Computed values

Calculations on ordered HgSe₀.₂Te₀.₈ (space group I4̄) with LDA yield a V/N of 32.4 A^3/atom. With r2SCAN, we obtain for Mg3Zn3GeO8 (space group C2/m) a V/N of 10.0 A^3/atom. With r2SCAN+D3(BJ), we obtain for Ge3Ga3Sb3SeS2 (space group P31m) (-2% uniaxial strain along [11-20]) a V/N of 26.1 A^3/atom. Calculations on GaS (space group R3̄m) with PET-OMat-S+D3(BJ) (machine-learned potential) yield a V/N of 21.5 A^3/atom. As measured, GaS (P63/mmc) has a volume of 21.57 Å³/atom (diffraction). With optB86b-vdW, we obtain for PdRb₂H₂ (space group I4/mmm) a V/N of 23.0 A^3/atom. Calculations on K2Li2TiSe4 (space group C222) with HSE06 yield a V/N of 27.6 A^3/atom. With HSEsol, we obtain for NiCu₅Pt₂ (space group I4/mmm) (+2% biaxial strain parallel to (100)) a V/N of 12.5 A^3/atom. Calculations on NaIF₆ (space group R3̄) with r2SCAN yield a V/N of 14.0 A^3/atom. With revPBE0, we obtain for CsCN (space group Pmmn) a V/N of 33.7 A^3/atom. Calculations on TiVSi (space group P4/nmm) (-2% uniaxial strain along [100]) with r2SCAN yield a V/N of 14.4 A^3/atom. Calculations on In₄BPSb₄ (space group R3m) with PET-OMAD-S (machine-learned potential) yield a V/N of 29.1 A^3/atom. With HSE06+D3(BJ), we obtain for Sb₂SSeTe (space group P2₁/m) (+3% biaxial strain parallel to (010)) a V/N of 28.2 A^3/atom. With PBE0, we obtain for SrS (space group R3m) a V/N of 27.6 A^3/atom. When SrS (Fm-3m) is measured, the volume is 27.14 Å³/atom (diffraction). With PBEsol, we obtain for CuAuCs₄As₂ (space group C2/m) a V/N of 33.9 A^3/atom. Calculations on BSi2P (space group I-42d) (at 4 GPa) with r2SCAN yield a V/N of 14.8 A^3/atom. Calculations on PbMgSeS (space group P1) with HISS yield a V/N of 26.4 A^3/atom.